DFT results

C10H14FeN4O12 (P-1) was studied in rVV10, where its volume equals 8.9 Å³ per atom. Experiment gives it a volume of 9.23 Å³/atom (292 K, diffraction).